First-principles data

crystal & space group & system & method & result & measured \\
\hline
L12 FeNi$_{3}$ & Pm$\bar{3}$m & -1% uniaxial strain along [110] & DFT-HSE06 & density of states N(E) averaged over approximately E$_{F}$ ± 0.2 eV 0.178 states/eV per atom; spin polarization ratio near the Fermi energy 23.98 %; max. atomic spin moment m$_{s}$ 3.568 Bohr magnetons; energy relative to the unstrained structure 1.069 meV/atom; uniaxial stress (tension positive) -2.916 GPa & unstrained FeNi3 (Pm-3m): ordered moment 2.75 μB (for Fe, neutron diffraction) \\
LaPZn$_{5}$ & P4/mmm & - & DFT-HSE06 & average volume per atom 20.7 Å³/atom & - \\
Sc2InAl & P4/mmm & - & DFT-r2SCAN & average volume per atom 20.8 Å³/atom & - \\
Cs3Li3P2 & R-3m & - & DFT-HSE06 & calculated band gap 1.95 eV & - \\
Cu$_{4}$Pt & I4/m & - & EAM (force field) & K$_{0}$ 154 GPa & - \\
BaCCsFO$_{3}$ & P$\bar{6}$m2 & - & DFT-HSE06 & calculated band gap 5.92 eV & - \\
MgO$_{3}$Sn & Amm2 & - & MS1 & average volume per atom 16.9 Å³/atom & - \\
ordered Na$_{0.25}$K$_{0.75}$Br & Cmmm & - & DFT-PBEsol & orientationally averaged electronic relative permittivity ε$_{r}$,∞ 2.694; polarization-averaged long-wavelength refractive index 1.641 & - \\